When AgCuAl<sub>6</sub> (space group Fm-3m, No. 225) is calculated with r²SCAN (remark: without LO-TO splitting), the highest optical phonon frequency at Γ is 363 cm^-1.
We ran HSE06 on MoRu<sub>3</sub>Ge<sub>2</sub> (space group P4/mmm, No. 123) (remark: without LO-TO splitting) and found that its highest optical phonon frequency at Γ is 276 cm^-1.
When NbVCu<sub>2</sub>Ge<sub>4</sub> (space group P4mm, No. 99) is calculated with PET-OMAD-S (machine-learned potential) (remark: without LO-TO splitting), the highest optical phonon frequency at Γ is 271 cm^-1.
We ran LDA+U on TiSn<sub>2</sub>O<sub>6</sub> (space group P-31m, No. 162) (same cell size and shape as ZrSn<sub>2</sub>O<sub>6</sub>) (remark: without LO-TO splitting) and found that its highest optical phonon frequency at Γ is 629 cm^-1.
We ran PET-OMAD-S (machine-learned potential) on Y<sub>2</sub>CuAgSn (space group Amm2, No. 38) (remark: without LO-TO splitting) and found that its highest optical phonon frequency at Γ is 192 cm^-1.
We ran PBEsol on Li<sub>2</sub>ThSnSe<sub>4</sub> (space group P2/m, No. 10) (-3% equibiaxial strain in (001)) (remark: without LO-TO splitting) and found that its highest optical phonon frequency at Γ is 259 cm^-1.
We ran r²SCAN on ordered ScP<sub>0.5</sub>As<sub>0.5</sub> (space group R-3m, No. 166) (remark: without LO-TO splitting) and found that its highest optical phonon frequency at Γ is 308 cm^-1.
When alpha-Al<sub>4</sub>SiC<sub>4</sub> is calculated with PBEsol (remark: without LO-TO splitting), the highest optical phonon frequency at Γ is 888 cm^-1.
We ran r²SCAN on Ag2GeTe3 (space group Imm2) (remark: without LO-TO splitting) and found that its highest optical phonon frequency at Γ is 224 cm^-1.
When AsFCl2 (space group Cm) (P = 6 GPa) is calculated with rVV10 (remark: without LO-TO splitting), the highest optical phonon frequency at Γ is 437 cm^-1.
When PtAl7 (space group P2/m) is calculated with EAM (force field) (remark: without LO-TO splitting), the highest optical phonon frequency at Γ is 323 cm^-1.
We ran r²SCAN on SrTaN<sub>2</sub> (space group R-3m, No. 166) (same cell size and shape as CaTaN<sub>2</sub>) (remark: without LO-TO splitting) and found that its highest optical phonon frequency at Γ is 671 cm^-1.
When CsKWO2F4 (space group Cm) is calculated with PBEsol (remark: without LO-TO splitting), the highest optical phonon frequency at Γ is 858 cm^-1.
We ran PET-OMAD-S (machine-learned potential) on Zn<sub>3</sub>PdAg (space group C2/c, No. 15) (pressurized to 7.5 GPa) (remark: without LO-TO splitting) and found that its highest optical phonon frequency at Γ is 250 cm^-1.
We ran PBEsol on Cu2CdGeSeTe3 (space group Cm) (+0.75% biaxial strain in the (001) plane) (remark: without LO-TO splitting) and found that its highest optical phonon frequency at Γ is 231 cm^-1.
When In<sub>4</sub>NSbPAs (space group Cm, No. 8) (uniaxial [010] strain of +1.5%, laterally clamped) is calculated with PET-OMat-S+D3(BJ) (machine-learned potential) (remark: without LO-TO splitting), the highest optical phonon frequency at Γ is 473 cm^-1.
When InGaSTe (space group P-3m1, No. 164) (under biaxial strain of -1.5% in the (0001) plane, other dimensions fixed) is calculated with PET-MAD-S 1.6+D3(BJ) (machine-learned potential) (remark: without LO-TO splitting), the highest optical phonon frequency at Γ is 302 cm^-1.
We ran r²SCAN on TaCo<sub>2</sub>In (space group Fm-3m, No. 225) (same cell size and shape as TaRu<sub>2</sub>In) (remark: without LO-TO splitting) and found that its highest optical phonon frequency at Γ is 178 cm^-1.
When Ca<sub>3</sub>WO<sub>6</sub> (space group P2<sub>1</sub>/c, No. 14) (-1.2% equibiaxial strain in (100)) is calculated with HSE06 (remark: without LO-TO splitting), the highest optical phonon frequency at Γ is 840 cm^-1. As measured, unstrained Ca3WO6 (P21/c) has a highest zone-centre phonon of 810 cm⁻¹ (polycrystal, Raman).
When CaMo<sub>2</sub>O<sub>5</sub> (space group P2<sub>1</sub>/m, No. 11) (under biaxial strain of +3% in the (100) plane, other dimensions fixed) is calculated with r²SCAN (remark: without LO-TO splitting), the highest optical phonon frequency at Γ is 832 cm^-1.
We ran PBEsol on K2LaYO4 (space group P2/m) (remark: without LO-TO splitting) and found that its highest optical phonon frequency at Γ is 479 cm^-1.
We ran r²SCAN on TaN (space group P-62m) (at 4 GPa) (remark: without LO-TO splitting) and found that its highest optical phonon frequency at Γ is 711 cm^-1.
We ran MEAM (force field) on CoPt<sub>3</sub> (space group Pm-3m, No. 221) (+3.6% shear, axes [110] and [001]) (remark: without LO-TO splitting) and found that its highest optical phonon frequency at Γ is 217 cm^-1.
We ran PBEsol on MoTiSiGe3 (space group C2) (remark: without LO-TO splitting) and found that its highest optical phonon frequency at Γ is 344 cm^-1.